We ran HSE06@PBE on the LuNaSSe (100) surface in I41md (11.2 Å thick film) and found that its E_vac − E_VBM is 5.75 eV.
We ran LDA+U on the delafossite copper indium oxide (11-20) surface (8.4 Å thick film) and found that its E_vac − E_VBM is 5.19 eV.
We ran BLYP on the (11-20) face of lutetium yttrium oxide (LuYO3) in P3m1 (3.6 Å thick film) and found that its E_vac − E_VBM is 4.27 eV.
When a sheet of VPt2Se6 in C2/m (2 layers) is calculated with PBE+D3(BJ) (remark: doubtful: the cells may differ in a second way, such as a distortion that only some of them made, so their differences needn't come from the stated change), the E_vac − E_VBM is 4.94 eV.
We ran DFT-PBE on the Rb5H4Cl (001) surface in I4/mmm (12.4 Å thick film) and found that its E_vac − E_VBM is 3.62 eV.
We ran DFT-r2SCAN on a 2D form of MgGeBr6 in R3 (2-layer stack) and found that its E_vac − E_VBM is 7.43 eV.
Experiment gives InSb (F-43m) an ionisation energy of 4.9 eV. When the (10-10) surface of wurtzite InSb in P63mc (8.0 Å film) is calculated with PW91, the E_vac − E_VBM is 4.48 eV.
When the (100) surface of β-Ga2O3 in C2/m (18.2 Å film) is calculated with DFT-PBE, the E_vac − E_VBM is 7.04 eV.
When the (11-20) surface of HgZnSSe in P3m1 (8.1 Å film) is calculated with DFT-PBEsol, the E_vac − E_VBM is 5.82 eV.
When the CuPt-ordered InP0.5As0.5 (11-20) surface in R3m (6.3 Å thick film) is calculated with DFT-PBEsol, the E_vac − E_VBM is 5.06 eV.
When GaTe (C2/m) is measured, the ionisation energy is 4.95 eV. We ran PBE+D3(BJ) on a 2D form of h-gallium(II) telluride (layer count 1) and found that its E_vac − E_VBM is 5.32 eV.
We ran rev-vdW-DF2 on the (100) face of indium aluminum antimonide (In2AlSb3) in I-4m2 (9.1 Å thick film) and found that its E_vac − E_VBM is 4.78 eV.
When a 2D form of MoS2 (molybdenum(IV) sulfide) is calculated with WC, the E_vac − E_VBM is 5.96 eV.
When a 2D form of β-indium(II) selenide (layer count 1) is calculated with PBEsol+D3(BJ), the E_vac − E_VBM is 6.03 eV.
When the (100) face of baddeleyite (zirconium oxide) (5.1 Å thick film) is calculated with revPBE, the E_vac − E_VBM is 7.00 eV.
When the PbSnSeTe (11-20) surface in R3m (4.5 Å thick film) is calculated with DFT-PBE, the E_vac − E_VBM is 4.73 eV.
When a 2D form of cadmium tin oxide (CdSn3O4) in Amm2 (layer count 1) is calculated with DFT-r2SCAN (remark: doubtful), the E_vac − E_VBM is 5.44 eV.
When a 2D form of WMoSO3 is calculated with TPSS (remark: doubtful), the E_vac − E_VBM is 5.20 eV.
When a 2D form of Cu2WP2Cl2 is calculated with DFT-HSE06 (remark: doubtful), the E_vac − E_VBM is 5.05 eV.
When the (010) face of MgGeAs2 (magnesium germanium diarsenide) in Pna21 (8.4 Å thick film) is calculated with DFT-PBEsol, the E_vac − E_VBM is 5.24 eV.
We ran HSE06@PBE on the (10-10) face of indium aluminum sulfide (InAlS3) in R-3 (3.7 Å thick film) and found that its E_vac − E_VBM is 7.12 eV.
We ran r2SCAN+D3(BJ) on a 2D form of ordered InSe0.5S0.5 in P63mc (3-layer stack) (remark: doubtful) and found that its E_vac − E_VBM is 6.20 eV.
In experiments on GaN (P63mc), the ionisation energy is 7.5 eV (p-type; sum of electron affinity and band gap). We ran DFT-r2SCAN on the wurtzite gallium(III) nitride (10-10) surface in P63mc (5.5 Å thick film) and found that its E_vac − E_VBM is 5.99 eV.
In experiments on GeSe (orthorhombic (GeS-type, Pnma)), the ionisation energy is 5.47 eV (photoemission). When a 2D form of alpha-germanium monoselenide (2-layer stack) is calculated with HSE06@PBE, the E_vac − E_VBM is 4.78 eV.
When a 2D form of tetradymite-type Bi2Se2Te (3-layer stack) is calculated with PBE+D3(BJ), the E_vac − E_VBM is 5.45 eV.
We ran DFT-HSE06 on the (10-10) surface of CdZnS2 in P63mc (3.5 Å film) and found that its E_vac − E_VBM is 6.42 eV.
We ran HSE06@PBE on a neutral Se-on-S antisite in a sheet of WSSe (under -1% of biaxial strain in its plane, 36-atom cell) (remark: doubtful) and found that its E_vac − E_VBM is 5.25 eV.
When the (100) face of Si (elemental silicon) in C2/m (10.4 Å film with H-terminated surfaces) is calculated with DFT-PBE, the E_vac − E_VBM is 4.88 eV.
When the ordered Mg0.5Zn0.5O (11-20) surface in P3m1 (6.5 Å thick film) is calculated with DFT-r2SCAN, the E_vac − E_VBM is 5.94 eV.
We ran PBE0@PBE on the In2GaPAs2 (010) surface in Cm (6.2 Å thick film) and found that its E_vac − E_VBM is 5.77 eV.
When the ZrSiC2 (11-20) surface in P63mc (6.6 Å thick film) is calculated with revPBE, the E_vac − E_VBM is 3.12 eV.
We ran WC on the zinc blende tin monocarbide (110) surface in F-43m (10.7 Å film with H-terminated surfaces) and found that its E_vac − E_VBM is 4.41 eV.